Calculated properties

rhombohedral GeC (space group R3m)
functional: PBEsol+D3(BJ)
calculated band gap: 1.94 eV

rhombohedral V2Sr3O8 (space group R-3m), ε_biax = -1% in the (10-10) plane
functional: LDA
calculated band gap: 3.66 eV
measured: unstrained V2Sr3O8 (R-3m): band gap = 3.45 eV (powder, 295 K, UV-visible diffuse reflectance)

BaTa2Se2S4 (space group Cm), at 2 GPa
functional: GW (G0W0@PBEsol)
calculated band gap: 1.84 eV

orthorhombic Mg4Sn4Te3Se5 (space group Cmm2)
functional: rev-vdW-DF2
calculated band gap: 0.53 eV

Y5SeP4 (space group R-3m)
functional: HSE06
calculated band gap: 0.00 eV

MoTiS2Te2 (space group P-6m2)
functional: rev-vdW-DF2
calculated band gap: 0.00 eV

rhombohedral InBN2 (space group R3m)
functional: TASK
calculated band gap: 1.64 eV

rhombohedral Ag2TeCl6 (space group R-3), ε_biax = +1% in the (11-20) plane
functional: GLLB-SC
calculated band gap: 4.22 eV

tetragonal Ga2In3P4As (space group I-4m2)
functional: HSE06
calculated band gap: 1.43 eV

trigonal In6N3PAs2 (space group P3m1), P3m1 site ordering, fraction of unlike pairs = 33%
functional: r²SCAN
calculated band gap: 0.00 eV

monoclinic RhNiCo2W2 (space group C2), ε_biax = -0.8% in the (001) plane
functional: HSE06
calculated band gap: 0.00 eV

monoclinic InAg2ScS4 (space group P2/m), using the ScAg2BiS4 cell parameters
functional: PBE0
calculated band gap: 1.56 eV

NiCu2Sn4 (space group C2/m)
functional: LDA
calculated band gap: 0.00 eV

rhombohedral PoSe2 (space group R-3m), uniaxially strained by +3% along [1-100]
functional: HSE06
calculated band gap: 0.68 eV

orthorhombic Ru2ScBP (space group Cmcm), using the YRu2BP cell parameters
functional: HISS
calculated band gap: 0.00 eV

boron carbide (B13C2)
functional: GGA-PBEsol
calculated band gap: 0.00 eV

NbNiSi (space group Imm2)
functional: GGA-PBEsol
calculated band gap: 0.00 eV

NaCrSe2 (space group P-3m1), at 1.5 GPa
functional: DSH
calculated band gap: 1.89 eV

hexagonal AlB2Sb3 (space group P6_3mc)
functional: MS-B86bl
calculated band gap: 0.00 eV

cubic Mg2Si (space group Fm-3m)
functional: GW (G0W0@PBEsol)
calculated band gap: 0.55 eV
measured: band gap = 0.77 eV (cubic)

trigonal ordered VS0.8Se1.2 (space group P3m1), using the Sn5S4Se6 cell parameters
functional: rev-vdW-DF2
calculated band gap: 0.00 eV

La3SO3 (space group R-3)
functional: vdW-DF-C09
calculated band gap: 0.20 eV

monoclinic PbCu4SiS4Se2 (space group Cm), ε_biax = -2.4% in the (001) plane
functional: HISS
remark: doubtful
calculated band gap: 0.31 eV

orthorhombic Sn2Rh (space group Pnma)
functional: BEEF-vdW
calculated band gap: 0.00 eV
measured: Sn2Rh (C16, I4/mcm): band gap = 0 eV (a metal, no gap)

hexagonal RuTi6TeSe (space group P-6)
functional: r2SCAN-L
calculated band gap: 0.00 eV

cubic Kr (space group Fm-3m), P = 8 GPa
functional: rVV10
calculated band gap: 7.39 eV
measured: Kr (solid, Fm-3m) at ambient pressure: band gap = 11.61 eV

hexagonal In2Te (space group P6_3/mmc), using the In2Se cell parameters
functional: LDA
calculated band gap: 0.00 eV

trigonal Pb2AuPt (space group P-3m1)
functional: HSE06
calculated band gap: 0.00 eV

hexagonal InAg (space group P6/mmm)
functional: GGA-PBEsol
calculated band gap: 0.00 eV

cubic Mg6GeO8 (space group Fm-3m), ε_biax = -0.8% in the (001) plane
functional: GGA-PBEsol
calculated band gap: 4.26 eV

2H-TaSe2 (space group P63/mmc)
functional: rVV10
calculated band gap: 0.00 eV
measured: band gap = 0 eV (a metal, no gap)

rhombohedral NdLiSe2 (space group R-3m)
functional: LDA+U+SOC
calculated band gap: 1.11 eV